Computed values

* ZrSnS2Te2, two-dimensional crystal: GGA-PBE workfunction 5.36 eV
* CoFe, (010) film, about 12 Å thick ({110} on the underlying cubic axes), with W for the outermost Fe: DFT-LDA workfunction 4.87 eV
* delta′-niobium nitride, (10-10) surface plane, d_slab = 5.1 Å: GGA-PBE workfunction 2.98 eV [expt.: NbN (phase not stated): work function 3.92 eV]
* CdIn (space group P4/nmm), (110) surface, 8.9 Å film: PW91 workfunction 3.78 eV
* CaMnSi (space group P4/nmm), (100) surface, 5.8 Å film: GGA-PBEsol workfunction 3.18 eV
* ruthenium, (10-10) surface plane, d_slab = 7.0 Å: r²SCAN workfunction 4.77 eV [expt.: work function 4.6 eV (single crystal, (10-10) face, recommended from several methods)]
* silver chromium disulfide (space group R3m, #160), (11-20) surface plane, d_slab = 3.5 Å: GGA-PBE workfunction 4.84 eV
* TiMg (space group Pm-3m, #221), (110) surface plane, d_slab = 7.1 Å: r²SCAN workfunction 4.22 eV
* ZrTiSi2 (space group P21/m, #11), (010) surface plane, d_slab = 3.7 Å: GGA-PBE workfunction 4.17 eV
* rock-salt NbC (space group Fm-3m), (001) surface, 11.2 Å film: PW91 workfunction 3.74 eV [expt.: NbC (Fm-3m): work function 4.02 eV (298 K)]
* SnGeTe4, two-dimensional crystal: GGA-PBEsol workfunction 5.00 eV
* MnFe2Ni3 (space group Pmmm, #47), (110) surface plane, d_slab = 4.0 Å: GGA-PBEsol workfunction 4.78 eV
* 2H-tantalum disulfide (space group P63/mmc, #194), two-dimensional crystal, number of layers: 4: WC workfunction 5.98 eV [expt.: TaS2 (P63/mmc): work function 5.6 eV]
* zinc-blende boron antimonide, (110) surface plane, d_slab = 5.5 Å: r²SCAN+D3(BJ) workfunction 5.24 eV
* Nb5Te4 (space group I4/m), (001) surface, 7.3 Å film: DFT-LDA workfunction 4.11 eV
* FeCoAs2 (space group Pmn21), (100) surface, 10.2 Å film: GGA-PBE (remark: doubtful) workfunction 4.49 eV
* B20-type rhodium germanide, (001) surface plane, d_slab = 4.9 Å: GGA-PBEsol workfunction 4.56 eV
* bct indium, (001) surface plane, d_slab = 11.2 Å: GGA-PBEsol workfunction 4.09 eV [expt.: In (tetragonal, I4/mmm): work function 4.12 eV]
* TiTaGe2 (space group Amm2, #38), (010) surface plane, d_slab = 7.5 Å: GGA-PBE workfunction 3.78 eV
* TiNbSi4 (space group Amm2, #38), (010) surface plane, d_slab = 7.0 Å: GGA-PBEsol workfunction 4.60 eV
* Ni2GeSi (space group Pmc21, #26), (010) surface plane, d_slab = 11.5 Å: GGA-PBE workfunction 4.33 eV
* K2WCl6 (space group Fm-3m), (111) surface, 5.8 Å film: GGA-PBE workfunction 4.14 eV
* orthorhombic manganese phosphide (space group Pnma, #62), (001) surface plane, d_slab = 8.8 Å: GGA-PBEsol workfunction 5.00 eV
* CoNi (space group R-3m, #166), (11-20) surface plane, d_slab = 6.1 Å: DFT-LDA workfunction 4.59 eV
* YAuPb, (110) film, about 10 Å thick, with Ir for the outermost Au: GGA-PBEsol workfunction 3.53 eV
* SnSeTe (space group P3m1), sheet, 2 layers: PBEsol+D3(BJ) (remark: doubtful) workfunction 4.86 eV
* silver, (001) surface plane, d_slab = 8.1 Å: GGA-PBEsol workfunction 4.36 eV [expt.: work function 4.64 eV (fcc, single crystal, (001) face)]
* B2 IrAl, (110) surface plane, d_slab = 6.3 Å: GGA-PBEsol workfunction 5.10 eV
* Hf3NbN4 (space group C2/m), (100) surface, 15.5 Å film: r²SCAN workfunction 4.19 eV
* LiAg3Pd2H4 (space group Amm2, #38), (010) surface plane, d_slab = 4.6 Å: GGA-PBEsol workfunction 4.43 eV
* nickel, (110)-oriented film, ~7 Å thick, outermost Ni replaced by Pt: GGA-PBE workfunction 5.22 eV
* TaWN2 (space group P3m1, #156), (11-20) surface plane, d_slab = 4.5 Å: r²SCAN workfunction 3.35 eV